Simulation summary

Q: What does GLLB-SC give for ordered Ge0.5Si0.5O2 (space group P2_1)?
A: The mean electron effective mass is 0.60 electron masses.

Task: estimate the GGA-PBEsol result for N4 V3 Zr1 (space group Cmmm) (remark: not the ground state).
Answer: net magnetic moment 0.1 μB per atom

Task: estimate the GGA-PBE result for LiCoF4 (space group P21/c) (spins ferromagnetic).
Answer: formation energy -2.2 eV per atom

Task: estimate the PET-OMAD-S (machine-learned potential) result for C1 Mo1 N2 Nb2 (space group P3m1).
Answer: volume 11 Å³ per atom

Q: What does GGA-PBEsol give for ordered Mg0.5Zn0.5O (space group Pmn2_1)?
A: The longest distance from Zn to its first shell of neighbours is 1.993 Å.

Task: estimate the GGA-PBEsol result for ordered Ga0.5Al0.5P0.5As0.5 (space group Pmm2) (uniaxial strain ε = -0.8% along [010]) (remark: doubtful).
Answer: mean electronic relative permittivity 10.39 and long-wavelength refractive index (mean over directions) 3.223

Task: estimate the rev-vdW-DF2 result for BaSn2PAs (space group P4mm) (on the lattice of BaZn2PAs).
Answer: density of states within about 0.2 eV of the Fermi level 0.801 states/eV per atom

Q: What does EAM (force field) give for Ag1 Al1 Co1 (space group P3m1) (biaxial ε_∥ = +0.8%, (0001) plane)?
A: The volume is 15 Å³ per atom.

Task: estimate the GGA-PBEsol result for Li1 Te2 Y1 (space group R-3m) (remark: without LO-TO splitting).
Answer: highest zone-center phonon frequency 224 cm⁻¹

Q: What does GGA-PBEsol give for C1 Sn1 (space group P6_3mc) (P = 16 GPa)?
A: The lattice constant a is 3.445 Å, the lattice constant c is 11.27 Å, the density is 7.497 g/cm³, the mean distance to the nearest neighbour is 2.110 Å, the shortest distance from C to its first shell of neighbours is 2.109 Å and the longest distance from C to its first shell of neighbours is 2.115 Å.

Q: What does GGA-PBE give for ordered Ga0.5Al0.5N (space group Pmn2_1)?
A: The theoretical band gap is 3.0 eV.

Task: estimate the GGA-PBE result for C7 Si1 (space group P-43m).
Answer: lattice constant a 3.811 Å, density 3.364 g/cm³, mean distance to the nearest neighbour 1.635 Å, shortest distance from C to its first shell of neighbours 1.616 Å and longest distance from C to its first shell of neighbours 1.764 Å

Q: What does PBE+SOC give for Br1 Hg2 Sb1 (space group P3m1) (using the Hg2BiBr cell parameters)?
A: The density of states within about 0.2 eV of the Fermi level is 0.331 states/eV per atom and the mean Fermi velocity is 6.244 10⁵ m/s.

Q: What does GGA-PBEsol give for γ-TiAl (space group P4/mmm)?
A: The volume is 16 Å³ per atom.

Experimentally, GeTe (R3m) has a hole mass of 0.3 m_e (2e+20 carriers per cm³, density-of-states).
Q: What does DFT-LDA give for α-GeTe (biaxial ε_∥ = +1.6%, (11-20) plane) (remark: doubtful: the gap is so narrow that the bands may be inverted)?
A: The hole mass (harmonic mean over directions) is 0.146 m_e.

Q: What does GGA-PBE give for CaY (space group Pm-3m) (-2% uniaxial strain along [110])?
A: The volume is 36 Å³ per atom.

Task: estimate the GGA-PBE result for ilmenite-type MnSnO3 (space group R-3) (-1.5% biaxial strain in the (0001) plane).
Answer: strain normal to the (0001) plane 1.535 %

Task: estimate the GGA-PBEsol result for Hf1 Mo1 Si6 Ta1 (space group P2) (biaxial ε_∥ = +1.2%, (100) plane).
Answer: lattice constant a 4.745 Å, lattice constant b 6.646 Å, lattice constant c 4.831 Å, density 7.844 g/cm³, mean distance to the nearest neighbour 2.578 Å and shortest distance from Hf to its first shell of neighbours 2.657 Å

Task: estimate the PET-OMat-S+D3(BJ) (machine-learned potential) result for ordered AlAs0.5Sb0.5 (space group R3m).
Answer: formation energy -0.2 eV per atom

Experiment gives Ge1 Mg1 N2 (Pna21) a band gap of 4.28 eV (film, optical transmittance).
Q: What does GLLB-SC give for Ge1 Mg1 N2 (space group P3m1)?
A: The theoretical smallest direct gap is 1.280 eV.

In experiments on FePt (P4/mmm), the ordered moment is 2.8 μB (for Fe, by neutron diffraction, on a bulk sample).
Task: estimate the GGA-PBE result for L10 FePt (biaxial ε_∥ = +1.6%, (001) plane).
Answer: density of states within about 0.2 eV of the Fermi level 0.714 states/eV per atom, mean Fermi velocity 4.561 10⁵ m/s, spin polarisation near the Fermi level -47.63 %, largest spin moment on one atom 2.989 μB and mean in-plane stress, positive in tension 4.085 GPa

Task: estimate the GGA-PBE result for Mo1 O6 Sr2 Ti1 (space group I4/m) (uniaxial strain ε = -4.5% along [100]).
Answer: lattice constant c 8.043 Å, density 5.614 g/cm³, mean distance to the nearest neighbour 2.114 Å, shortest distance from Sr to its first shell of neighbours 2.682 Å, longest distance from Sr to its first shell of neighbours 2.930 Å and mean transverse strain 1.287 %

Q: What does GGA-PBEsol give for C4 Pb3 Si5 (space group P3m1)?
A: The volume is 17 Å³ per atom.

Task: estimate the GGA-PBE result for Ge1 Si9 Ta1 W4 (space group I4mm) (biaxial ε_∥ = +0.5%, (001) plane).
Answer: strain normal to the (001) plane -0.191 %

Q: What does PET-MAD-S 1.6 (machine-learned potential) give for 2H-ZnSe (biaxial ε_∥ = -1%, (0001) plane)?
A: The energy relative to the unstrained cell is 1.797 meV/atom and the mean in-plane stress, positive in tension is -1.282 GPa.

Task: estimate the GW (G0W0 from PBEsol) result for C6 Si5 Sn1 (space group P3m1) (biaxial ε_∥ = +2.4%, (0001) plane).
Answer: theoretical band gap 1.8 eV

When unstrained Ag1 Ti3 (P4/mmm) is measured, the volume is 17.31 Å³/atom (diffraction).
Task: estimate the EAM (force field) result for Ag1 Ti3 (space group Pm-3m) (biaxial ε_∥ = +1%, (001) plane).
Answer: volume 18 Å³ per atom

Task: estimate the RPBE result for γ-AlH3 (uniaxial strain ε = +2% along [100]).
Answer: energy relative to the unstrained cell 0.533 meV/atom and uniaxial stress, positive in tension 1.512 GPa

Task: estimate the r2SCAN meta-GGA result for C15 Laves phase BaPd2 (biaxial ε_∥ = +0.8%, (001) plane) (remark: doubtful).
Answer: density of states within about 0.2 eV of the Fermi level 0.176 states/eV per atom

Task: estimate the SevenNet-l3i5 (machine-learned potential) result for Mn1 N2 Ti1 (space group P6_3/mmc) (remark: not the ground state).
Answer: volume 9 Å³ per atom

Q: What does r2SCAN meta-GGA give for Ge1 O3 Zr1 (space group Amm2)?
A: The theoretical band gap is 2.8 eV.

Task: estimate the PBE+D3(BJ) result for Al3N2P (space group Amm2).
Answer: formation energy -0.2 eV per atom